Within DFT-PBEsol, Sb substituting for Ge in Si7Ge (R3) (1 in 4) is found to have a near-Fermi-level density of states (DOS, window half-width ≈ 0.4 eV) of 0.188 states/eV per atom.
Within DFT-r2SCAN, cubic BaNbO<sub>3</sub> is found to have a Hill-averaged Poisson ratio of 0.277, an aggregate compressional wave velocity V<sub>P</sub> of 6.849 km s⁻¹, a speed of sound (shear waves, polycrystal) of 3.803 km s⁻¹ and a Θ<sub>D</sub> (elastic) of 525.9 K.
Within SevenNet-l3i5+D3(BJ) (machine-learned potential), Mg2CdHg2S5 (I-4m2) is found to have an elastic constant C<sub>44</sub> of 19.69 GPa, a Hill-averaged Poisson ratio of 0.386, an aggregate compressional wave velocity V<sub>P</sub> of 3.873 km s⁻¹, a speed of sound (shear waves, polycrystal) of 1.671 km s⁻¹ and a Θ<sub>D</sub> (elastic) of 193.9 K.
Within PET-OMat-S (machine-learned potential), ordered Sn<sub>0.5</sub>Ge<sub>0.5</sub> (R3m) is found to have a volume per atom of 30 Å3/atom.
Within DFT-PBEsol, the neutral Sn vacancy (VSn) in Ge<sub>4</sub>SnC<sub>3</sub> (P3m1) (32-atom host supercell, chemical potentials taken from the elemental phases) (remark: doubtful: it includes the strain energy of another functional's geometry) is found to have a defect formation enthalpy ΔH<sub>f</sub> of 3.6 eV.
As measured, PtGe2 (Pnnm) has a = 5.779, b = 6.197, c = 2.914 Å (diffraction, on the paper's own axes). PtGe2 (Pnnm) was studied in DFT-PBEsol, where its a equals 5.774 Å, its cell length b equals 6.219 Å and its c-axis length equals 2.913 Å.
The (001) facet of LiCoAs (P4/nmm) (thickness t = 18.2 Å) was studied in DFT-PBEsol, where its surface energy σ equals 0.4 J/m².
Within PET-MAD-S 1.6 (machine-learned potential), the (010) surface of GeSc2Se2Te2 (Imm2) (8.7 Å film) is found to have a surface energy σ of 0.3 J/m².
Within DFT-PBEsol, the (10-10) facet of TiMoN<sub>2</sub> (P-3m1) (thickness t = 9.8 Å) is found to have a surface energy σ of 2.2 J/m².
Within SevenNet-0 (machine-learned potential), Sb2POCl (P4/nmm) is found to have a lowest optical-branch frequency at the BZ center (negative for an imaginary mode) of -62.42 1/cm.
The (11-20) facet of In<sub>2</sub>GaAs<sub>3</sub> (P3m1) (thickness t = 8.4 Å) was studied in DFT (LDA) (remark: doubtful: it includes the strain energy of another functional's geometry), where its surface energy σ equals 0.6 J/m².
The (110) facet of TiTaNbC<sub>3</sub> (I4mm) (thickness t = 8.9 Å) was studied in DFT-PBE, where its vacuum work function equals 3.7 eV.